formula & symmetry & case & experimental value & theory & cell volume per atom [Å3/atom] \\
\hline
trigonal ordered Ge$_{0.75}$Si$_{0.25}$ & P3m1, trigonal & -1.5% equibiaxial strain in (0001) & - & rSCAN & 21.6 \\
CdSnSSe & R3m & - & - & DFT (PBEsol) & 23.0 \\
rhombohedral ordered Si$_{0.5}$Ge$_{0.5}$ & R$\bar{3}$m, rhombohedral & - & - & DFT-LDA & 20.6 \\
orthorhombic NbReMo$_{2}$Se$_{8}$ & Imm2, orthorhombic & - & - & optB88-vdW & 21.6 \\
orthorhombic ZrGe$_{3}$O$_{8}$ & C222, orthorhombic & - & - & PET-OMat-S (machine-learned potential) & 11.8 \\
Pb2STe & C2/m & - & - & DFT (PBE) & 31.2 \\
monoclinic Mg$_{5}$ZnO$_{6}$ & C2/m, monoclinic & +2.4% equibiaxial strain in (001) & - & PET-OMAD-S (machine-learned potential) & 9.7 \\
Au2In & P63/mmc & - & - & DFT (PBEsol) & 18.6 \\
zinc-blende CdO & - & -1% equibiaxial strain in (110) & unstrained CdO (Fm-3m): volume 12.95 Å³/atom (diffraction) & MACE-MPA-0 (machine-learned potential) & 16.9 \\
monoclinic AlIn$_{2}$GaN$_{4}$ & Cm, monoclinic & - & - & PET-MAD-S 1.6+D3(BJ) (machine-learned potential) & 13.0 \\
orthorhombic TaNbO$_{5}$ & Pmn2$_{1}$, orthorhombic & uniaxial [010] strain of +1% & - & MACE-MPA-0 (machine-learned potential) & 14.5 \\
tetragonal Ga$_{2}$AlP$_{3}$ & I$\bar{4}$m2, tetragonal & -1.6% equibiaxial strain in (001) & - & DFT (PBE) & 20.5 \\
rhombohedral Na$_{3}$SbS$_{3}$ & R3c, rhombohedral & - & - & PET-OMat-S+D3(BJ) (machine-learned potential) & 21.7 \\
monoclinic TaVO$_{5}$ & P2$_{1}$/m, monoclinic & - & TaVO5 (Pnma): volume 16.19 Å³/atom (diffraction) & DFT (PBEsol) & 12.8 \\
monoclinic ordered RuGe$_{0.5}$Si$_{0.5}$ & P2$_{1}$, monoclinic & - & - & DFT (PBEsol) & 13.5 \\
Hf2ZrTiN4 & Cmmm & - & - & DFT (PBE) & 11.4 \\